Simulation summary

[LDA] hexagonal Ca2IN [No. 194], +3% biaxial strain in the (10-10) plane: mean atomic volume = 22.4 Å^3/atom
[revTPSS] cooperite (PtS), -1.5% uniaxial strain along [100]: mean atomic volume = 18.4 Å^3/atom [experiment: unstrained PtS (P42/mmc): volume = 18.36 Å³/atom (diffraction)]
[SevenNet-l3i5 (machine-learned potential)] monoclinic Bi3SbSi2Zn2 [No. 5]: mean atomic volume = 31.3 Å^3/atom
[PET-OMat-S (machine-learned potential)] trigonal Ge7Sn9 [No. 156]: mean atomic volume = 30.9 Å^3/atom
[PET-MAD-S 1.6+D3(BJ) (machine-learned potential)] α-BeI2 [Ibam]: mean atomic volume = 33.7 Å^3/atom [experiment: volume = 34.29 Å³/atom (diffraction)]
[HSE] monoclinic HgRbS2Tl [No. 13]: mean atomic volume = 39.3 Å^3/atom
[GGA-PBEsol] rhombohedral InScSe2 [No. 166] (remark: doubtful: it relaxed to a cell whose proportions differ from the given one's by over 8%): mean atomic volume = 24.2 Å^3/atom
[SevenNet-l3i5 (machine-learned potential)] tetragonal Co2GaY3 [No. 123], -2.25% biaxial strain in the (001) plane: mean atomic volume = 19.9 Å^3/atom
[GFN1-xTB (tight binding)] orthorhombic B3NP2 [No. 44], +1.5% uniaxial strain along [010]: mean atomic volume = 9.8 Å^3/atom
[GGA-PBEsol] SnC [P3m1], +1.6% biaxial strain in the (0001) plane: mean atomic volume = 16.3 Å^3/atom
[r²SCAN] tetragonal Mg2N4SiSn [No. 121], at 8 GPa: mean atomic volume = 11.5 Å^3/atom
[r²SCAN+D4] rhombohedral AlGaO6Zn3 [No. 160]: mean atomic volume = 10.7 Å^3/atom
[MS1] tiemannite (HgSe), -3% biaxial strain in the (111) plane: mean atomic volume = 28.5 Å^3/atom [experiment: unstrained HgSe (F-43m): volume = 27.98 Å³/atom (diffraction)]
[GGA-PBEsol] cubic Au2In [No. 227]: mean atomic volume = 19.8 Å^3/atom
[PET-OMat-S (machine-learned potential)] tetragonal AlInN4Sc2 [No. 99]: mean atomic volume = 11.3 Å^3/atom
[HSE] Co2GaBiO6 [R3] (remark: not the ground state): mean atomic volume = 10.7 Å^3/atom
[SCAN+rVV10] triclinic GaPS2SeTe [No. 1]: mean atomic volume = 25.9 Å^3/atom
[r²SCAN] L12 Pd3Sn [Pm-3m]: mean atomic volume = 16.1 Å^3/atom [experiment: volume = 15.71 Å³/atom (diffraction)]
[r²SCAN] cubic Cu4LiSc [No. 216]: mean atomic volume = 13.8 Å^3/atom
[GGA-PBEsol] Ti3Ru2Au [P4/mmm]: mean atomic volume = 15.0 Å^3/atom
[PET-OMat-S (machine-learned potential)] tetragonal Al6As5P [No. 115]: mean atomic volume = 23.1 Å^3/atom
[rigid-ion Morse (force field)] thortveitite (O7Sc2Si2), +2.4% biaxial strain in the (001) plane: mean atomic volume = 12.0 Å^3/atom [experiment: unstrained O7Sc2Si2 (C2/m): volume = 11.47 Å³/atom (diffraction)]
[PET-OMat-S+D3(BJ) (machine-learned potential)] chalcopyrite As2CdSi [No. 122]: mean atomic volume = 23.8 Å^3/atom
[optB88-vdW] BaPbS2 [Pm]: mean atomic volume = 31.5 Å^3/atom